Q: What does r2SCAN meta-GGA give for the (11-20) facet of MgBeO2 [P3m1, no. 156] (13.5-Å-thick slab)?
A: The CBM depth below vacuum is 1.39 eV.

Task: estimate the DFT (PBEsol) result for the (11-20) facet of SnSi5 [P3m1, no. 156] (hydrogen-terminated film, 6.0 Å thick).
Answer: CBM depth below vacuum 3.42 eV

Q: What does DFT-LDA give for a sheet of GeSb2SeTe3 (remark: doubtful)?
A: The CBM depth below vacuum is 4.34 eV.

Q: What does DFT (PBEsol) give for the (11-20) facet of anti-CdCl2-type caesium oxide (10.3-Å-thick slab)?
A: The CBM depth below vacuum is 1.44 eV.
Measurements on Cs2O (R-3m) find an electron affinity of 0.6 eV (n-type).

Task: estimate the HSE06@PBE result for the (0 1 0) facet of Al3As2Sb [Imm2, no. 44] (18.8-Å-thick slab) (remark: doubtful: the step to a band edge, which was taken from another method's bands, may not hold here).
Answer: CBM depth below vacuum 3.97 eV

Q: What does DFT-LDA give for the (1 0 0) facet of tetragonal zirconium dioxide (9.1-Å-thick slab)?
A: The CBM depth below vacuum is 2.63 eV.
As measured, ZrO2 (phase not stated) has an electron affinity of 2.07 eV.

Q: What does PBEsol+D3(BJ) give for an ultrathin sheet of Bi3SbSe2Te4 [Cm, no. 8] (2 monolayers) (remark: doubtful)?
A: The CBM depth below vacuum is 5.54 eV.

Q: What does DFT (PBEsol) give for the (0 1 0) facet of TiGeO4 [Cmmm, no. 65] (9.6-Å-thick slab)?
A: The CBM depth below vacuum is 6.69 eV.

Task: estimate the r2SCAN meta-GGA result for an ultrathin sheet of alpha-tin monoselenide [Pnma, no. 62] (2 monolayers).
Answer: CBM depth below vacuum 3.46 eV
Experimentally, SnSe (orthorhombic (GeS-type, Pnma)) has an electron affinity of 4.03 eV ((100) face, photoemission plus optical absorption).

Task: estimate the HSE06@PBE result for the (10-10) facet of hexagonal zinc(II) selenide (3.5-Å-thick slab).
Answer: CBM depth below vacuum 3.09 eV
Measurements on ZnSe (F-43m) find an electron affinity of 4.09 eV (approximate value).

Task: estimate the WC result for a (110) film of GaN (about 8 Å thick, with In for the outermost Ga).
Answer: CBM depth below vacuum 4.46 eV

Task: estimate the PBE+D3(BJ) result for the (11-20) facet of wurtzite lithium chloride (7.9-Å-thick slab).
Answer: CBM depth below vacuum 1.74 eV